TlGaBi$_{2}$ in P4/mmm, no. 123, -1.6% axial strain in the [100] direction
functional: GGA-PBEsol
mean density of states in a window of roughly ±0.2 eV centred on E$_{F}$: 0.455 states/eV per atom
uniaxial normal stress (compression negative): 0.135 GPa

ScTaNb2Mn2 in Imm2, -3% biaxial strain in the (001) plane, other dimensions held
functional: RPBE
mean density of states in a window of roughly ±0.2 eV centred on E$_{F}$: 0.686 states/eV per atom

ThFe$_{2}$ in Fd$\bar{3}$m, no. 227, ferromagnetic
functional: r²SCAN
mean density of states in a window of roughly ±0.2 eV centred on E$_{F}$: 1.035 states/eV per atom
spin polarisation of the electronic states near the Fermi level: -48.60 %
largest single-site spin moment (m$_{max}$): 2.284 μ_B

NbMo in Pm$\bar{3}$m, no. 221
functional: LDA
mean density of states in a window of roughly ±0.2 eV centred on E$_{F}$: 0.564 states/eV per atom
Fermi-surface average of v$_{F}$: 8.682 10⁵ m/s
polarization-averaged intraband plasma energy: 8.584 eV
(ρλ)_avg over directions: 6.149 10⁻¹⁶ Ω m²

MnPtNi$_{6}$ in P4/mmm, no. 123
functional: WC
mean density of states in a window of roughly ±0.2 eV centred on E$_{F}$: 1.490 states/eV per atom
spin polarisation of the electronic states near the Fermi level: -36.40 %
largest single-site spin moment (m$_{max}$): 3.197 μ_B

NiAuCu2In2 in P-6m2
functional: GGA-PBEsol
mean density of states in a window of roughly ±0.2 eV centred on E$_{F}$: 0.330 states/eV per atom

MgSiSb2 in R-3m
functional: SCAN
mean density of states in a window of roughly ±0.2 eV centred on E$_{F}$: 0.478 states/eV per atom

Hf$_{2}$BO in R$\bar{3}$m, no. 166
functional: GGA-PBEsol
mean density of states in a window of roughly ±0.2 eV centred on E$_{F}$: 0.305 states/eV per atom
Fermi-surface average of v$_{F}$: 6.531 10⁵ m/s

NbTiSi4 in F222, at 2.5 GPa
functional: GGA-PBE
mean density of states in a window of roughly ±0.2 eV centred on E$_{F}$: 0.258 states/eV per atom

LiCuInS$_{3}$ in Imm2, no. 44, at 6 GPa
functional: LDA
mean density of states in a window of roughly ±0.2 eV centred on E$_{F}$: 0.320 states/eV per atom

Ta$_{2}$V$_{2}$CN$_{3}$ in P$\bar{6}$m2, no. 187
functional: r²SCAN
remark: doubtful
mean density of states in a window of roughly ±0.2 eV centred on E$_{F}$: 0.506 states/eV per atom

hcp silver in P6$_{3}$/mmc, no. 194, -0.75% biaxial strain parallel to (0001)
functional: SCC-DFTB (tight binding)
mean density of states in a window of roughly ±0.2 eV centred on E$_{F}$: 0.346 states/eV per atom
Fermi-surface average of v$_{F}$: 11.42 10⁵ m/s
total energy per atom referenced to zero strain: 0.901 meV per atom
avg. in-plane stress (+ = tension): -1.031 GPa

HfCo$_{2}$PdSi$_{4}$ in Pm, no. 6, -1.5% biaxial strain parallel to (010)
functional: r²SCAN
mean density of states in a window of roughly ±0.2 eV centred on E$_{F}$: 0.417 states/eV per atom
total energy per atom referenced to zero strain: 4.865 meV per atom
avg. in-plane stress (+ = tension): -3.510 GPa

Hg2ZnSe2Te in Immm, on the lattice of Cd2ZnSe2Te
functional: GGA-PBEsol
mean density of states in a window of roughly ±0.2 eV centred on E$_{F}$: 0.454 states/eV per atom

In2NAs in R3m
functional: r²SCAN
mean density of states in a window of roughly ±0.2 eV centred on E$_{F}$: 0.159 states/eV per atom

Sr$_{3}$Fe$_{2}$O$_{5}$ in Immm, no. 71
functional: LDA
mean density of states in a window of roughly ±0.2 eV centred on E$_{F}$: 0.487 states/eV per atom
spin polarisation of the electronic states near the Fermi level: -69.19 %
largest single-site spin moment (m$_{max}$): 2.296 μ_B
measured: ordered moment = 2.76 μB (for Fe, 1.4 K, neutron powder diffraction)

EuTa$_{2}$O$_{6}$ in P4/mmm, no. 123
functional: GGA-PBE
mean density of states in a window of roughly ±0.2 eV centred on E$_{F}$: 0.473 states/eV per atom
spin polarisation of the electronic states near the Fermi level: 77.49 %
largest single-site spin moment (m$_{max}$): 6.487 μ_B

LiAuTaCl$_{6}$ in R3, no. 146, uniaxial [1$\bar{1}$00] strain of -3%, laterally clamped
functional: rev-vdW-DF2
remark: doubtful: the average over energy may be far from the value at the Fermi level itself, and can even change the other way
mean density of states in a window of roughly ±0.2 eV centred on E$_{F}$: 0.629 states/eV per atom

Si$_{2}$CGe in P3m1, no. 156
functional: GGA-PBEsol
mean density of states in a window of roughly ±0.2 eV centred on E$_{F}$: 0.265 states/eV per atom
Fermi-surface average of v$_{F}$: 5.657 10⁵ m/s

NiAs-type SnCu in P6$_{3}$/mmc, no. 194, at 6 GPa
functional: GGA-PBE
mean density of states in a window of roughly ±0.2 eV centred on E$_{F}$: 0.326 states/eV per atom
Fermi-surface average of v$_{F}$: 11.57 10⁵ m/s

SrHfCu$_{2}$Sb$_{4}$ in P4mm, no. 99, at 6 GPa
functional: GGA-PBE
mean density of states in a window of roughly ±0.2 eV centred on E$_{F}$: 0.350 states/eV per atom

NbSnO$_{4}$ in Cmmm, no. 65, at 3 GPa
functional: GGA-PBEsol
mean density of states in a window of roughly ±0.2 eV centred on E$_{F}$: 0.262 states/eV per atom

bismuth (Bi) in P6$_{3}$/mmc, no. 194
functional: LAK
mean density of states in a window of roughly ±0.2 eV centred on E$_{F}$: 0.568 states/eV per atom
Fermi-surface average of v$_{F}$: 13.12 10⁵ m/s

SnSb$_{2}$Se$_{2}$Te$_{2}$ in R$\bar{3}$m, no. 166
functional: SCAN
mean density of states in a window of roughly ±0.2 eV centred on E$_{F}$: 0.267 states/eV per atom

Fe3Co3Pt2 in Pmmm, +0.75% uniaxial strain along [100]
functional: GGA-PBEsol
mean density of states in a window of roughly ±0.2 eV centred on E$_{F}$: 0.990 states/eV per atom
spin polarisation of the electronic states near the Fermi level: -55.92 %
largest single-site spin moment (m$_{max}$): 2.782 μ_B
total energy per atom referenced to zero strain: 0.350 meV per atom

TaW in Cmmm, no. 65, +1.2% biaxial strain parallel to (001)
functional: GGA-PBEsol
mean density of states in a window of roughly ±0.2 eV centred on E$_{F}$: 0.709 states/eV per atom
Fermi-surface average of v$_{F}$: 6.680 10⁵ m/s
total energy per atom referenced to zero strain: 4.955 meV per atom
avg. in-plane stress (+ = tension): 3.850 GPa

HfZrSe4, sheet, on the lattice of HfZrS4
functional: WC
mean density of states in a window of roughly ±0.2 eV centred on E$_{F}$: 0.125 states/eV per atom

ReSn2S6 in P-3m1
functional: GGA-PBE
mean density of states in a window of roughly ±0.2 eV centred on E$_{F}$: 0.287 states/eV per atom
spin polarisation of the electronic states near the Fermi level: 38.61 %
largest single-site spin moment (m$_{max}$): 1.007 μ_B

tungsten diarsenide (WAs$_{2}$) in C2/m, no. 12, fixed NbAs$_{2}$ cell
functional: GGA-PBEsol
mean density of states in a window of roughly ±0.2 eV centred on E$_{F}$: 0.447 states/eV per atom

MgGePBi in R3m, no. 160, at 2 GPa
functional: revPBE
remark: doubtful
mean density of states in a window of roughly ±0.2 eV centred on E$_{F}$: 0.360 states/eV per atom

Heusler AuCuZn$_{2}$ in Fm$\bar{3}$m, no. 225, -1% axial strain in the [111] direction
functional: GGA-PBE
mean density of states in a window of roughly ±0.2 eV centred on E$_{F}$: 0.244 states/eV per atom
Fermi-surface average of v$_{F}$: 13.65 10⁵ m/s

NbTiV$_{2}$Si$_{4}$ in Pmmm, no. 47
functional: GGA-PBEsol
mean density of states in a window of roughly ±0.2 eV centred on E$_{F}$: 0.669 states/eV per atom